Crystal & Space group & System & Method & Remark & Volume [Å³ per atom] & experimental value \\
\hline
ScInO₃ & R3c, No. 161 & biaxial ε∥ = +0.5%, (101̄0) plane & MACE-MPA-0 (machine-learned potential) & - & 12.7 & - \\
CdI2-type stannic selenide & - & - & DFT (LDA) & - & 24.5 & volume 25.73 Å³/atom (diffraction) \\
Ga₂AlBN₂As₂ & P3m1, No. 156 & - & MACE-MPA-0 (machine-learned potential) & - & 14.9 & - \\
Na₄Co₂O₅ & P2₁/c, No. 14 & - & PBE+U & - & 13.4 & - \\
Ru & Fm-3m & - & AM05 & - & 13.3 & Ru (P63/mmc): volume 13.55 Å³/atom (diffraction) \\
TiMo5 & P4/mmm & +2% uniaxial strain along [100] & CHGNet 0.3.0 (machine-learned potential) & - & 15.9 & - \\
AuGaPAs & Pmm2, No. 25 & - & DFT-PBE & - & 22.9 & - \\
Sn₂WCrS₈ & Pmm2, No. 25 & - & DFT (LDA) & doubtful: the cells may differ in a second way, such as a distortion that only some of them made, so their differences needn't come from the stated change & 18.9 & - \\
MnFePtCo₅ & Pmmm, No. 47 & - & MACE-MPA-0 (machine-learned potential) & - & 12.1 & - \\
Pb₃Sn₂TiO₉ & Pm, No. 6 & biaxial ε∥ = -0.8%, (001) plane & DFT-PBEsol & - & 13.3 & - \\
MgCdSn₂O₆ & R3, No. 146 & - & DFT-PBEsol & - & 12.1 & - \\
WAg & Cmmm & - & EAM (force field) & - & 17.0 & - \\
ordered SnS₁.₅Se₀.₅ & P2₁/m, No. 11 & biaxial ε∥ = -1.5%, (001) plane & PET-OMat-S+D3(BJ) (machine-learned potential) & - & 23.2 & - \\
FePt₂Ni₉ & Cmmm, No. 65 & biaxial ε∥ = +3%, (001) plane & DFT-PBE & - & 12.1 & - \\
MgCu7S6Se2 & P3m1 & - & DFT-PBEsol & - & 18.2 & - \\
GeSi₅ & Pmma, No. 51 & - & Tersoff (force field) & - & 20.4 & - \\
WSSe & Cm, No. 8 & - & PET-MAD-S 1.6+D3(BJ) (machine-learned potential) & - & 19.4 & - \\
MgLaLuS₄ & I4mm, No. 107 & - & MACE-MPA-0 (machine-learned potential) & - & 22.3 & - \\
beta-salt of tartar & C2/c, No. 15 & - & DFT-PBE & - & 16.5 & K2CO3 (P21/c): volume 15.66 Å³/atom (diffraction) \\
MnFePtNi & P4mm, No. 99 & - & DFT-PBE & not the ground state & 13.4 & - \\
TaW₃ & Cmmm, No. 65 & - & EAM (force field) & - & 16.3 & - \\
NaCl-type stannous sulfide & - & - & DFT (r2SCAN) & - & 24.5 & volume 24.39 Å³/atom (diffraction) \\
MoPtSe₄ & P6̄m2, No. 187 & - & rev-vdW-DF2 & - & 20.9 & - \\
baddeleyite (zirconium(IV) oxide) & - & uniaxially strained by +2% along [001] & rigid-ion Morse (force field) & - & 11.9 & unstrained ZrO2 (P21/c): volume 11.88 Å³/atom (diffraction) \\